Computed values

MoWCo4Ni2 (space group Cmmm, orthorhombic), +2.4% biaxial strain in the (010) plane
functional: EAM (force field)
remark: doubtful: it relaxed to a cell whose proportions differ from the given one's by over 8%
volume: 12.2 Å³/atom

Mn2RuZnC (space group P4/mmm), on the lattice of Mn2CoZnC
functional: vdW-DF2
density of states within about 0.2 eV of the Fermi level: 0.897 states/eV per atom
spin polarisation near the Fermi level: -21.98 %
largest spin moment on one atom: 2.499 μB

MgTaCo2 (space group Fm-3m, cubic), on the lattice of MgTaRu2
functional: HSEsol
largest spin moment on one atom: 1.658 μB

CSe2 (space group Cmce, orthorhombic), at 4 GPa
functional: HSE06+D3(BJ)
volume: 21.5 Å³/atom

In5GaP2As4 (space group P4mm, tetragonal), at 3 GPa
functional: r2SCAN meta-GGA
volume: 20.9 Å³/atom

BaMg2LaCo (space group P4/mmm, tetragonal)
functional: PBEsol+DMFT
largest lasting moment of a d shell in the paramagnet: 0.102 μB
largest instantaneous moment of a d shell: 1.322 μB
mass enhancement of the quasiparticles: 1.121

Pt4Ag2InGa (space group P4/mmm, tetragonal), +2% biaxial strain in the (001) plane, other dimensions held
functional: r2SCAN meta-GGA
density of states within about 0.4 eV of the Fermi level: 0.279 states/eV per atom
mean in-plane stress, positive in tension: 6.398 GPa

ScSi2 (space group Cmcm, orthorhombic), +3% shear strain between [010] and [100]
functional: HSEsol
density of states within about 0.2 eV of the Fermi level: 0.289 states/eV per atom
energy relative to the unstrained cell: 4.454 meV/atom
shear stress: 2.866 GPa

C8H10N14O4 (space group P-1), +2% biaxial strain in the (001) plane
functional: r2SCAN+D3(BJ)
theoretical smallest direct gap: 2.365 eV

Pd3Sn4 (space group C2/m, monoclinic)
functional: SevenNet-0 (machine-learned potential)
energy of formation: -0.48 eV/atom

Sc6AsN5 (space group P31m, trigonal), +0.5% biaxial strain in the (0001) plane
functional: r2SCAN meta-GGA
volume: 15.8 Å³/atom

β-GaS (space group P63/mmc, hexagonal)
functional: HSE06+D3
theoretical band gap: 2.54 eV
experiment: band gap = 2.59 eV (beta polytype, hexagonal, 77 K)

C2H6Mg (space group P21/c, monoclinic)
functional: DFT-LDA
remark: doubtful: it includes the strain energy of another functional's geometry
energy of formation: -0.11 eV/atom

A7 P (space group R-3m), -3% biaxial strain in the (0001) plane, other dimensions held
functional: MS-B86bl
reflectance at 589 nm: 61.39 %
refractive index at 589 nm: 5.097
extinction coefficient at 589 nm: 3.954
refractive index at 193 nm: 1.424
extinction coefficient at 193 nm: 3.386
experiment: unstrained P (I-43m): refractive index = 2.1442 (at 589 nm, isotropic form)

CO2 (space group P42/mnm, tetragonal), at 6 GPa
functional: MACE-MPA-0 (machine-learned potential)
remark: doubtful: it includes the strain energy of another functional's geometry
enthalpy relative to the Cmce structure: 14.43 meV/atom

Pt5Ni4 (space group C2/m, monoclinic)
functional: PET-OMat-S (machine-learned potential)
shear modulus (Hill average): 75.37 GPa
Young's modulus (Hill average): 202.5 GPa
Poisson's ratio (Hill average): 0.343
longitudinal speed of sound in a polycrystal: 4.393 km/s
transverse speed of sound in a polycrystal: 2.146 km/s
elastic Debye temperature: 300.4 K

GaSb-I, -1.6% biaxial strain in the (001) plane
functional: r2SCAN meta-GGA
energy relative to the unstrained cell: 4.570 meV/atom
mean in-plane stress, positive in tension: -1.562 GPa

La4SeS3O4 (space group Cm, monoclinic), at 6 GPa
functional: HSE06@PBE
theoretical smallest direct gap: 2.869 eV

CuRhNi2Al2 (space group Amm2, orthorhombic)
functional: v2-sregTM
density of states within about 0.2 eV of the Fermi level: 0.481 states/eV per atom

IrPt (space group I41/amd, tetragonal)
functional: r2SCAN meta-GGA
bulk modulus: 326 GPa
experiment: Ir0.5Pt0.5 (fcc solid solution, Fm-3m): bulk modulus = 321 GPa (300 K, synchrotron XRD in diamond anvil cell)

Ca3Ga (space group P4/mmm, tetragonal)
functional: DFT-LDA
volume: 30.1 Å³/atom

Li2PbMnCl6 (space group P-1, triclinic), spins 120° spiral
functional: HSE06 hybrid DFT
net moment: 0.00 μB/atom

Ta5S8 (space group C2/m, monoclinic), at 6 GPa
functional: r2SCAN+D3(BJ)
theoretical band gap: 0.00 eV

Hf2CSe (space group P63/mmc)
functional: DFT (PBEsol)
energy of formation: -1.28 eV/atom